- SnAg₂Br₆ (Fm3̄m, cubic): r2SCAN mean electron effective mass 0.48 electron masses
- Mg3ZnSn2O8 (R-3m), +1.6% uniaxial strain along [0001], other dimensions held: PBEsol mean distance to the nearest neighbour 2.017 Å, shortest distance from O to its first shell of neighbours 1.985 Å, longest distance from O to its first shell of neighbours 2.111 Å
- ordered W₀.₂₅Mo₀.₇₅Te₂ (Pmm2, orthorhombic): rev-vdW-DF2 theoretical smallest direct gap 0.842 eV
- PbGeO₄ (Cmmm, orthorhombic): HSE06 theoretical smallest direct gap 0.416 eV
- GeBi4Te7 (P-3m1), +1.2% uniaxial strain along [11-20]: GFN1-xTB (tight binding) energy relative to the unstrained cell 0.481 meV/atom, uniaxial stress, positive in tension 0.433 GPa
- AlBaSi (P6̄m2, hexagonal), under biaxial strain of -1% in the (0001) plane: PET-OMAD-S (machine-learned potential) lowest optical phonon at the zone centre (negative if imaginary) 96.12 cm⁻¹
- ordered Sn₁.₂₅Si₀.₇₅C (Pm, monoclinic): PBE mean distance from the Sn site to its first shell of neighbours 2.304 Å
- NiAl (P213): PET-OMAD-S (machine-learned potential) volume 12.0 Å³ per atom [experiment: NiAl (Pm-3m): volume = 11.96 Å³/atom (diffraction)]
- ordered AlAs₀.₅Sb₀.₅ (P4̄m2, tetragonal), -3% strain applied along the [100] axis: LDA hole mass (harmonic mean over directions) 0.200 m_e, energy relative to the unstrained cell 7.566 meV/atom, uniaxial stress, positive in tension -3.196 GPa
- FeCo3 (P-6m2): PBEsol density of states within about 0.4 eV of the Fermi level 1.214 states/eV per atom, spin polarisation near the Fermi level -28.32 %, largest spin moment on one atom 2.135 μB
- W2MoO9 (Cmmm), -0.8% biaxial strain in the (001) plane: PET-OMAD-S (machine-learned potential) volume 14.8 Å³ per atom
- ordered W₀.₇₅Mo₀.₂₅O₃ (P4, tetragonal), (001) in-plane biaxial strain of +2%, no out-of-plane cell relaxation: PBEsol energy relative to the unstrained cell 2.945 meV/atom, mean in-plane stress, positive in tension 2.518 GPa
- TlI, sheet: LDA electron affinity 2.85 eV
- Ga₂In₄As₃Sb₃ (C2, monoclinic), +2.4% strain applied along the [001] axis: PBEsol energy relative to the unstrained cell 2.512 meV/atom, uniaxial stress, positive in tension 1.196 GPa
- cubic CaTiO3 (Pm-3m): vdW-DF mean electron effective mass 0.59 electron masses
- ordered Ta₀.₅Nb₀.₅B (P2₁/m, monoclinic), P21/m-ordered, unlike-pair fraction 60%: PET-OMat-S (machine-learned potential) volume 11.5 Å³ per atom